Calculated properties

WMoIrCo (space group Pmmm, No. 47) | SevenNet-l3i5 (machine-learned potential) | shear modulus (VRH average): 93.35 GPa | polycrystalline Young's modulus (Hill): 253.0 GPa | ν (Hill average): 0.355 | aggregate compressional wave velocity VP: 5.181 km s⁻¹ | polycrystalline transverse sound velocity: 2.457 km s⁻¹ | elastic-constant Debye temperature TD: 339.4 K
Zr3Ti3MnCo2Pd3 (space group Cmm2, No. 35) | DFT-LDA (remark: doubtful: it includes the strain energy of another functional's geometry) | energy of mixing ΔE_mix (reference states: ZrTiCoPd and ZrTiMnPd, both in space group P4mm): 5.67 meV/atom
K2SrSnTe4 (space group I-42m, No. 121), +1.5% uniaxial deformation along [100] | DFT (PBEsol) | lowest ω_opt(Γ) (< 0 if imaginary): 46.61 cm⁻¹
CsNa2InCl6 (space group R3) | DFT (PBEsol) | second-order elastic constant C33: 27.19 GPa | second-order elastic constant C44: 5.79 GPa | ν (Hill average): 0.325 | aggregate compressional wave velocity VP: 2.825 km s⁻¹ | polycrystalline transverse sound velocity: 1.438 km s⁻¹ | elastic-constant Debye temperature TD: 157.4 K
Cs2NbOF5 (space group I4mm, No. 107) | MACE-MPA-0 (machine-learned potential) | lowest ω_opt(Γ) (< 0 if imaginary): 16.34 cm⁻¹
HgGa2Se2Te2 (space group C2, No. 5) | DFT (PBEsol) | shear modulus (VRH average): 18.75 GPa | polycrystalline Young's modulus (Hill): 47.53 GPa | ν (Hill average): 0.267 | aggregate compressional wave velocity VP: 3.062 km s⁻¹ | polycrystalline transverse sound velocity: 1.726 km s⁻¹
HfNb2N (space group P4/nmm, No. 129) | DFT (PBEsol) | enthalpy of formation: -0.89 eV atom⁻¹
WTa3Se4Te4 (space group P3m1, No. 156) | DFT-LDA | enthalpy of formation: -0.50 eV atom⁻¹
SnPt2Se6 (space group C2/m, No. 12) | optB88-vdW | calculated E_gap: 0.29 eV
Nb3VO10 (space group Pm, No. 6) | DD-r2SCANH | calculated E_gap: 3.80 eV
ZnSc2ZrN4 (space group I-4, No. 82) | DFT (PBEsol) | elastic-constant Debye temperature TD: 435.1 K
antimony selenide (space group C2/m, No. 12) | optB88-vdW | volume: 28.4 Å3/atom; vs measured: Sb2Se3 (Pnma): volume 26.92 Å³/atom (diffraction)
BaRhZn2 (space group R3m, No. 160), at the lattice parameters of BaRhCu2 | r2SCAN meta-GGA | in-plane ρλ product: 16.95 10⁻¹⁶ Ω m² | ρλ along the c-axis: 38.13 10⁻¹⁶ Ω m²
Co2NiAl (space group P4/mmm, No. 123) | DFT (PBEsol) (remark: without LO-TO splitting) | highest optical phonon frequency at Γ: 357 cm⁻¹
Co2ZnSn (space group Fm-3m, No. 225), (110)-plane biaxial strain: +2.4% | r2SCAN meta-GGA | net magnetic moment μ: 0.34 μB per atom
GaSi3C3N (space group Pm) | r2SCAN meta-GGA | enthalpy of formation: -0.46 eV atom⁻¹
Ag2CuAl (space group P2/m) | r2SCAN meta-GGA | enthalpy of formation: 0.00 eV atom⁻¹
MgCd2SeTe2 (space group Cm, No. 8), under 8 GPa | DFT-LDA | calculated E_gap: 1.20 eV
Ca2HgZnS4 (space group R3m, No. 160) | vdW-DF2 | enthalpy of formation: -1.31 eV atom⁻¹
chalcopyrite cadmium silicon arsenide, (100)-plane biaxial strain: +1% | r2SCAN meta-GGA | calculated E_gap: 1.03 eV; vs measured: unstrained CdSiAs2 (I-42d): band gap 1.55 eV
HfPdPb (space group F-43m, No. 216) | DFT (PBEsol) | ν (Hill average): 0.315 | aggregate compressional wave velocity VP: 3.946 km s⁻¹ | polycrystalline transverse sound velocity: 2.052 km s⁻¹ | elastic-constant Debye temperature TD: 246.0 K
NiCu2Al (space group F-43m, No. 216), at the lattice parameters of PtCu2Al | DFT (PBEsol) | lowest ω_opt(Γ) (< 0 if imaginary): 127.4 cm⁻¹
B3 beryllium selenide | GW (G0W0 from HSE06) | calculated Eg (direct): 6.112 eV; vs measured: smallest direct gap 5.5 eV (zincblende, direct gap at zone centre)
AlB3N4 (space group Cm, No. 8), +1.6% [100] uniaxial strain, lateral dimensions fixed | vdW-DF-C09 | calculated E_gap: 2.42 eV
MgGa2SiN4 (space group Pmm2, No. 25), at the lattice parameters of MgGa2GeN4 | HSE06 hybrid DFT | calculated E_gap: 2.63 eV
YWO4 (space group Cmmm, No. 65), (001)-plane biaxial strain: -2% | HSE06 hybrid DFT | volume: 12.6 Å3/atom
A-type yttrium oxide, (0001)-plane biaxial strain: +1.6% | PET-MAD-S 1.6 (machine-learned potential) | volume: 13.8 Å3/atom; vs measured: unstrained Y2O3 (Ia-3): volume 14.87 Å³/atom (diffraction)
NaH3N3C3O3Cl (space group R3m), -2.25% biaxial strain in the (0001) plane, other dimensions held | r2SCAN+D4 | ε(0): 4.1
ScAlN2 (space group Pmmn, No. 59) | revPBE0+SOC | calculated E_gap: 2.69 eV
HfTi2SiO8 (space group Cmm2) | r2SCAN meta-GGA | enthalpy of formation: -3.24 eV atom⁻¹
Sr2Au3Ge (space group R-3m, No. 166), (0001) in-plane biaxial strain of +1.5%, no out-of-plane cell relaxation | MACE-MPA-0 (machine-learned potential) (remark: without LO-TO splitting) | highest optical phonon frequency at Γ: 116 cm⁻¹
IrInO4 (space group P21/c, No. 14) | DFT-LDA | calculated E_gap: 0.00 eV